First-principles data

## Sc2HgS2Te2 (R3m)
LDA results
V/N: 27.2 Å^3/atom

## Bi3Te2S (P-3m1), -2.4% biaxial strain in the (0001) plane, other dimensions held
HSE06 results
remark: doubtful: the gap is so narrow that the bands may be crossed or inverted
computed energy gap: 0.13 eV

## MoWP2As2 (Cm, No. 8)
PET-OMAD-S (machine-learned potential) results
E_f: -0.33 eV atom⁻¹

## TaW (P2/m), -0.5% uniaxial strain along [100]
r2SCAN results
V/N: 16.8 Å^3/atom

## monoclinic TaLaO4
MS2 results
remark: doubtful
electron effective mass: 0.96 m_e

## Sb2Hf2O7 (Fd-3m)
HSE06@PBE results
computed energy gap: 3.29 eV

## Ni16Mn6Si7 G-phase
PBE results
V/N: 11.7 Å^3/atom
measured: volume = 11.96 Å³/atom (diffraction)

## ZnCdTe2 (R3m, No. 160), -1% (0001) biaxial strain
PBE results
frequency of the lowest Γ-point optical mode (negative values denote imaginary frequencies): 34.28 cm⁻¹

## Co2NiPt (I4/mmm)
LDA (VWN) results
magnetic moment per atom: 1.11 μB/atom

## VTaC (P3m1, No. 156)
revTPSS results
E_f: -0.58 eV atom⁻¹

## ZnCd4S2Se3 (Imm2, No. 44)
PBEsol results
V/N: 25.5 Å^3/atom

## WRu (Imma)
r2SCAN results
V/N: 14.8 Å^3/atom